{"formula": "monoclinic GaInSe3", "sg": "No. 12", "case": "neutral selenium vacancy (V(Se)) (2-fold site), 30-atom supercell", "xc": "RS-DDH", "computed widest gap near the Fermi level [eV]": 1.174, "computed gap between filled and empty levels [eV]": 1.174}
{"formula": "Ga4P3As", "sg": "P2221", "case": "neutral P vacancy (site 1 of 3), 32-atom cell", "observed": "GaP0.75As0.25 (alloy, F-43m): band gap 2.12 eV (300 K, indirect, single-crystal epitaxial film, optical measurement)", "xc": "HSE", "computed widest gap near the Fermi level [eV]": 0.550, "computed gap between filled and empty levels [eV]": 0.000}
{"formula": "CuCNS", "sg": "P63mc", "case": "Pd substituting for Cu, 1 in 8", "observed": "undoped CuCNS (P63mc): band gap 3.6 eV", "xc": "r2SCAN+rVV10", "computed widest gap near the Fermi level [eV]": 1.825, "computed gap between filled and empty levels [eV]": 0.000}
{"formula": "monoclinic OsRuSe4", "sg": "No. 10", "case": "neutral ruthenium vacancy (V(Ru)), 24-atom supercell", "xc": "HSE", "computed widest gap near the Fermi level [eV]": 0.502, "computed gap between filled and empty levels [eV]": 0.000}
{"formula": "tetragonal CdNa2GeSe4", "sg": "No. 82", "case": "germanium-site gallium (Ga(Ge)), 1/4 substitution", "xc": "r²SCAN", "computed widest gap near the Fermi level [eV]": 2.021, "computed gap between filled and empty levels [eV]": 0.000}
{"formula": "rhombohedral Zn2Hg2MgTe5", "sg": "No. 160", "xc": "GGA-PBEsol", "computed widest gap near the Fermi level [eV]": 0.237, "computed gap between filled and empty levels [eV]": 0.237}
{"formula": "rhombohedral BiCa2SbO6", "sg": "No. 146", "xc": "HSE", "computed widest gap near the Fermi level [eV]": 3.644, "computed gap between filled and empty levels [eV]": 3.644}
{"formula": "trigonal La2S2Po", "sg": "No. 164", "case": "polonium-site bismuth (Bi(Po)), 1/6 substitution", "xc": "HSE", "remark": "doubtful: a hybrid seldom loses a moment, so this one has probably kept a false state from its start", "computed widest gap near the Fermi level [eV]": 1.721, "computed gap between filled and empty levels [eV]": 0.000, "net spin moment of the cell [μB]": 0.000, "largest spin moment on one atom [μB]": 0.000}